Comparing methods with experiment: volume

TeOF2 (P21). Calculations give 14.62 Å³/atom with r2SCAN+rVV10 and 15.35 Å³/atom with r²SCAN. Measurements give 15.07 Å³/atom (diffraction).

antifluorite Li2Te (Fm-3m). Calculations give 22.75 Å³/atom with PBE0, 21.28 Å³/atom with DFT-LDA, 22.78 Å³/atom with optB86b-vdW, 22.33 Å³/atom with GGA-PBEsol and 23.01 Å³/atom with PET-OMat (a learned potential that was trained on PBE), at its own relaxed structure and not DFT's. In the lab it is 22.93 Å³/atom (diffraction).

monoclinic Na4P4O12·4H2O. Calculations give 11.35 Å³/atom with r²SCAN. Measurements give 11.51 Å³/atom (diffraction), 10.36 Å³/atom (30 K, diffraction) and 10.51 Å³/atom (diffraction).

HfPtSn (F-43m). Calculations give 21.08 Å³/atom with HSE, 21.71 Å³/atom with GGA-PBE, 20.9 Å³/atom with GGA-PBEsol, 21.22 Å³/atom with vdW-DF3-opt2 and 21.28 Å³/atom with r²SCAN. Experiment gives 20.94 Å³/atom (diffraction).